As4Ba2Fe3Ir in C222, no. 21 by DFT (PBEsol) => magnetic moment 0.00 μ_B/atom
Co2O6ScY in P31m, no. 157 by DFT (r2SCAN) => calculated density 5.10 g cm⁻³, decomposition energy ΔE_d (compound minus competing phases) 128 meV/atom, atomization energy per atom 5.94 eV/atom
Mn4PtAl2B4O12 in I-42m by r2SCAN+U => calculated density 4.36 g cm⁻³, decomposition energy ΔE_d (compound minus competing phases) 71 meV/atom
HfZn3 in Fm-3m, no. 225 by DFT (r2SCAN) => volume per atom 15.7 Å³/atom
CuMo2Pd in Pmm2, no. 25 by DFT (r2SCAN) => volume per atom 14.4 Å³/atom
O5V2 in C2, no. 5 by r2SCAN+rVV10 => volume per atom 13.2 Å³/atom; vs observed: O5V2 (Pmmn): volume 12.91 Å³/atom (diffraction)
BiSe5Sr2Y in C2/m, no. 12 by DFT (r2SCAN) => volume per atom 31.8 Å³/atom
PbGeTe2 in R3m, no spin by r2SCAN+rVV10 => ΔH_f -0.23 eV/atom
tetragonal GeO2, without spin polarization by DFT (r2SCAN) => volume per atom 9.3 Å³/atom; vs observed: GeO2 (P42/mnm): volume 9.23 Å³/atom (diffraction)
Te4VZr in Pc, no. 7 by r2SCAN+rVV10 (remark: the magnetic order is undecided) => magnetic moment 0.50 μ_B/atom
Co2Cu4O5 in Pc, no. 7 by r2SCAN+U => volume per atom 13.6 Å³/atom
Nb4VN5 in P63/mmc by DFT (r2SCAN) => calculated density 7.80 g cm⁻³, decomposition energy ΔE_d (compound minus competing phases) 28 meV/atom, atomization energy per atom 6.75 eV/atom, DOS at the Fermi level 0.23 per eV per atom
Cu4Ge4HoY3 in P6_3mc, no. 186 by r2SCAN+rVV10 (remark: 4f moments left out) => magnetic moment 0.00 μ_B/atom
Fe2PdSi2 in C2/m by DFT (r2SCAN) => bulk modulus K 133 GPa
MgZn2Be2Te5 in P3m1 by r2SCAN+rVV10 => volume per atom 25.8 Å³/atom
Ca3TiOS4 in P-1 by DFT (r2SCAN) => volume per atom 20.4 Å³/atom
Fe8Mo4Y in I4/mmm, no. 139 by DFT (r2SCAN) => theoretical bandgap 0.00 eV
CsFeO2 in P21/c by r2SCAN+U => magnetic moment 0.00 μ_B/atom
CuFeSc2O5 in P-6m2 by r2SCAN+U+rVV10 => energy gain ΔE of the spin-spiral (SS) state vs. the lowest collinear state 16.6 meV per magnetic atom, turn angle per unit length of the magnetic spiral 751 ° per nm, real-space periodicity of the spiral magnetic order 5 Å, spin-spiral turn angle between the closest neighbors that turn, measured from collinear alignment 60 deg
InMoO in P-42_1m, no. 113 by DFT (r2SCAN) => volume per atom 17.5 Å³/atom
Mg5CrAs4 in R3m by r2SCAN+rVV10 => maximum local moment m_max 3.53 μ_B, J_s 0.00 T, abs(P(E_F)) 9 %, E(lowest non-FM order) − E(FM) -151 meV per magnetic atom
AlF2HO in I4_1/amd, no. 141 by hybrid DFT (HSE06) => ΔH_f -2.84 eV/atom
Mn2Si5N8 in P21 by DFT (r2SCAN) => calculated density 3.41 g cm⁻³, decomposition energy ΔE_d (compound minus competing phases) 139 meV/atom, atomization energy per atom 5.56 eV/atom
Gd2O4Sn in Immm, no. 71 by r2SCAN+rVV10 => ΔH_f -2.96 eV/atom
Cu8NiTa10F60 in Im-3m by r2SCAN+U (remark: the magnetic order is undecided) => maximum local moment m_max 1.77 μ_B, J_s 0.01 T, E(lowest non-FM order) − E(FM) 0.0 meV per magnetic atom
Ba2O3Tc in Immm, no. 71 by DFT (r2SCAN) => magnetic moment 0.00 μ_B/atom
Ta2ReOs in Fm-3m by DFT (r2SCAN) => volume per atom 16.0 Å³/atom
In3Lu2P5 in P3m1, no. 156, without spin polarization by r2SCAN+rVV10 => volume per atom 26.7 Å³/atom
GeSb2Se5 in R-3m by r2SCAN+rVV10 => magnetic moment 0.00 μ_B/atom
HfRh6Zn5 in Cmmm, no. 65 by DFT (r2SCAN) => energy to release solid Zn 0.86 eV per Zn atom, mass fraction released as Zn in the first step 11.6 %
InN6W2Y in R3, no. 146 by DFT (r2SCAN) => volume per atom 12.2 Å³/atom
Ni2HfO4 in P2/c by r2SCAN+U (remark: the magnetic order is undecided) => maximum local moment m_max 1.66 μ_B, J_s 0.13 T, E(lowest non-FM order) − E(FM) -88 meV per magnetic atom